DFT results

1. B$_{2}$AsP (P-4m2, No. 115): DFT (r2SCAN) bulk modulus 156 GPa
2. ZnLuAlTe4 (I-4): DFT (LDA) enthalpy of formation -0.5 eV atom⁻¹
3. C4H9NO2Se (P-1), +1% uniaxial strain along [010]: rVV10 (remark: doubtful) m$_{e}$* 2.09 m₀
4. Si$_{5}$C (P2/m, No. 10), -0.75% biaxial strain in the (001) plane: GFN1-xTB (tight binding) DOS within ~0.4 eV of E$_{F}$ 0.172 states/eV per atom, energy difference ΔE with respect to the unstrained lattice 1.420 meV/atom, average in-plane stress (tensile positive) -1.643 GPa
5. AgPd$_{2}$Zn (Fm-3m, No. 225): optB88-vdW theoretical band gap 0.0 eV
6. Ta$_{2}$MnFeIr$_{2}$Al$_{2}$ (P-4m2, No. 115): MACE-MPA-0 (machine-learned potential) cell volume per atom 14 Å³/atom
7. IrC$_{6}$N$_{6}$H$_{3}$ (P-31m, No. 162): DFT (r2SCAN) (remark: doubtful) hole conductivity effective mass (directional harmonic mean) 2.561 m₀
8. CrMn$_{2}$Al$_{5}$ (I4/mmm, No. 139): v2-sregTM net magnetization 0.8 μB per atom
9. Ga2B2P3Sb (R3m), +4.5% biaxial strain in the (0001) plane, other dimensions held: LAK m$_{e}$* 0.20 m₀
10. RaPtCl$_{6}$ (R-3m, No. 166): DFT-PBEsol theoretical lowest direct bandgap 1.502 eV
11. TiRu$_{5}$CoAl$_{5}$ (I-4m2, No. 119): DFT (r2SCAN) density 7.851 g/cm^3, average nearest-neighbor distance ⟨d$_{NN}$⟩ 2.565 Å, length of lattice vector a 4.208 Å, lattice constant c 17.85 Å, mean Ti-site bond distance (CN = 8) 2.608 Å
12. pyrite PtN$_{2}$, +0.8% biaxial strain in the (001) plane: DFT (LDA) (remark: doubtful) m$_{e}$* 0.54 m₀
13. V4RhPt (F-43m), +1.2% biaxial strain in the (001) plane: PET-OMAD-S (machine-learned potential) cell volume per atom 13 Å³/atom
14. 1T-TiS$_{2}$: rev-vdW-DF2 cell volume per atom 19 Å³/atom; vs experimental value: volume = 18.96 Å³/atom (diffraction)
15. Pb$_{3}$S$_{2}$Se (C2/c, No. 15): GAM cell volume per atom 30 Å³/atom
16. Pb2MgSe3 (Immm), +2% biaxial strain in the (001) plane: DD-r2SCANH theoretical lowest direct bandgap 1.723 eV
17. In$_{5}$Ga$_{2}$P$_{5}$As$_{2}$ (Imm2, No. 44): DFT-PBEsol enthalpy of formation -0.2 eV atom⁻¹
18. BaNi$_{4}$InO$_{7}$ (F-43m, No. 216), spins parallel: optPBE-vdW DOS within ~0.4 eV of E$_{F}$ 0.685 states/eV per atom, spin polarization near E$_{F}$ -72.47 %, largest local magnetic moment (spin contribution) 1.600 μB
19. Zn$_{7}$S$_{2}$Te$_{5}$ (R3m, No. 160): DFT (r2SCAN) enthalpy of formation -0.6 eV atom⁻¹
20. ordered Cd$_{0.25}$Hg$_{0.75}$S$_{0.625}$Se$_{0.375}$ (P3m1, No. 156): PET-OMat-S+D3(BJ) (machine-learned potential) softest optical mode frequency at q = 0 (negative if unstable) 14.09 cm-1
21. Sr$_{2}$NiAu (P6$_{3}$/mmc, No. 194): DFT (r2SCAN) density 5.516 g/cm^3, average nearest-neighbor distance ⟨d$_{NN}$⟩ 2.868 Å, length of lattice vector a 4.378 Å, mean Au-site bond distance (CN = 3) 2.528 Å
22. Ag2Si3 (P63/mmc): optB88-vdW DOS within ~0.2 eV of E$_{F}$ 0.359 states/eV per atom
23. Rb2CdGeSe4 (I-4): hybrid DFT (HSE06) onset energy of strong light absorption (abs. coeff. 10/μm) 3.273 eV, optical reflectance for 589 nm light 15.95 %, 589 nm refractive index 2.330, optical constant k at λ = 589 nm 0.000, 193 nm refractive index 2.181, optical constant k at λ = 193 nm 1.499
24. MgIn$_{2}$SnN$_{4}$ (Pmm2, No. 25): PET-MAD-S 1.6 (machine-learned potential) softest optical mode frequency at q = 0 (negative if unstable) 67.80 cm-1